First-principles data

rutile TiO₂(001), film thickness 7.3 Å
functional: HSE06
calculated band gap: 3.16 eV
observed: bulk TiO2 (rutile, P42/mnm): band gap 3.0 eV (direct)

Li2SnN2 (P-3m1), (10-11) surface, 5.1 Å film
functional: PBE0@PBE
calculated band gap: 2.53 eV

Mn2V2O7 (C2/m)
functional: HSE06
remark: doubtful: the result may owe much to the strain of another method's geometry
calculated band gap: 0.60 eV
observed: band gap 1.75 eV (beta, monoclinic thortveitite-like, powder, UV-vis diffuse reflectance)

InAl₂N₃ (Cm)
functional: PBE0@PBE
calculated band gap: 3.61 eV

ZrGeO4 (I41/a), (001) surface, 10.5 Å film
functional: HSE06@PBE
calculated band gap: 5.76 eV

Li₂CuAlAs₂ (R3m)
functional: PBEsol
calculated band gap: 0.00 eV

wurtzite CdTe (P63mc), (10-10) surface, 12.1 Å film
functional: HSE06@PBE
calculated band gap: 1.82 eV
observed: CdTe (P63mc): band gap 1.47 eV (film, UV-Vis absorption)

rhombohedral perovskite BiAlO₃
functional: MS2
calculated band gap: 2.93 eV